Simulation summary

| crystal | symmetry | system | theory | remark | result | observed |
|---|---|---|---|---|---|---|
| PbGe₃Si₂N₈ | No. 6 | -3.6% uniaxial strain parallel to [010] | PBE | - | atomic volume 12 Å3/atom | - |
| Ba₂CoMoO₆ | No. 225 | (001) in-plane biaxial strain of +2% | SevenNet-l3i5 (machine-learned potential) | - | atomic volume 14 Å3/atom | unstrained Ba2CoMoO6 (Fm-3m): volume = 13.22 Å³/atom (diffraction) |
| chalcopyrite copper gallium telluride | - | (001) in-plane biaxial strain of -0.8% | LDA | doubtful: the gap is so narrow that the bands may be crossed or inverted | calculated energy gap 0.1 eV | unstrained CuGaTe2 (chalcopyrite, I-42d): band gap = 1.23 eV |
| Re2FeCu | Pmm2 | -1.2% uniaxial strain along [001] | PBE | - | atomic volume 13 Å3/atom | - |
| GdLuGaAlO₆ | No. 8 | constrained to the LuInGaAlO₆ lattice | PBE | - | mean nearest-neighbour distance 1.966 Å; mean Gd-site bond distance (CN = 4) 2.212 Å | - |
| LiAuTe | P63/mmc | - | HSEsol | - | calculated energy gap 0.2 eV | - |
| cubic perovskite strontium titanate | - | +0.8% uniaxial strain parallel to [110] | GW (G0W0@PBE) | - | calculated lowest direct band-gap energy E_dir 3.623 eV | unstrained SrTiO3 (perovskite, Pm-3m): smallest direct gap = 3.75 eV (ellipsometry) |
| dhcp magnesium | No. 194 | P63/mmc starting geometry | PBE | - | Hill-averaged shear modulus G_H 20.09 GPa; Young's modulus E in the Hill approximation 50.84 GPa; stiffness matrix element C11 62.35 GPa; stiffness matrix element C12 21.84 GPa; stiffness matrix element C13 22.17 GPa; stiffness matrix element C33 67.87 GPa | Mg (hcp, P63/mmc): shear modulus = 17.4 GPa, Young's modulus = 44 GPa (293 K) |
| Ba₂H₃NO₆ | No. 189 | +2% uniaxial strain parallel to [0001] | PET-MAD-S 1.6 (machine-learned potential) | - | atomic volume 13 Å3/atom | unstrained Ba2H3NO6 (P-62m): volume = 13.09 Å³/atom (150 K, diffraction) |
| ZrPtS₄ | No. 12 | (100) in-plane biaxial strain of -1.5% | PBE+D3(BJ) | - | a 12.63 Å; b-axis length 3.535 Å; c-axis length 5.765 Å; calculated density 5.824 g/cm3; mean nearest-neighbour distance 2.442 Å; shortest S nearest-neighbour distance 2.417 Å | - |
| tungsten dichloride dioxide (WO₂Cl₂) | No. 26 | -3% uniaxial strain parallel to [100] | PBE0@PBE | - | calculated lowest direct band-gap energy E_dir 4.002 eV | unstrained WO2Cl2 (Cc): band gap = 2.8 eV (UV-vis diffuse reflectance) |
| K5LiS6 | Amm2 | - | PBEsol | - | CBM effective mass 0.49 m0 | - |
| TlCrMo₂O₈ | No. 164 | - | PBE+U | - | atomic volume 18 Å3/atom | - |
| TaVO5 | Pmn21 | +0.8% biaxial strain in the (010) plane | PBE0+D3(BJ) | - | calculated energy gap 3.9 eV | - |
| Ba₂HfNbO₆ | No. 123 | - | AM05 | - | calculated energy gap 0.0 eV | - |
| AuCu₃Sn₄ | No. 5 | - | r2SCAN | - | shortest Au nearest-neighbour distance 2.620 Å; longest Au bond length in the first coordination shell 2.818 Å | - |
| Cu₂SbI | No. 156 | - | PBE+D3(BJ) | - | calculated density 6.082 g/cm3; mean nearest-neighbour distance 2.543 Å; a 4.319 Å; c-axis length 19.05 Å; mean distance between the I site and its first-shell neighbors 3.108 Å | - |
| In₂Ga₂SSe₃ | No. 156 | - | r2SCAN | - | CBM effective mass 0.13 m0 | - |
| Al₂TeSe | No. 160 | - | HSE06@PBE | - | calculated energy gap 1.6 eV | - |
| Ga₅AlAs₆ | No. 156 | - | PBE+D3(BJ) | - | calculated energy gap 0.3 eV | - |
| zinc-blende germanium carbide | - | (110) in-plane biaxial strain of -1.5% | GFN1-xTB (tight binding) | - | atomic volume 12 Å3/atom | - |
| SrInSn | Pnma | - | PBE+D3(BJ) | - | electronic DOS in a window of about ±0.4 eV centered on the Fermi energy 0.389 states/eV per atom | - |
| CaAuAs | P63/mmc | - | vdW-DF-cx | - | atomic volume 22 Å3/atom | - |
| Sn2GeSiO8 | Pm | +1% biaxial strain in the (001) plane | PBE | - | atomic volume 11 Å3/atom | - |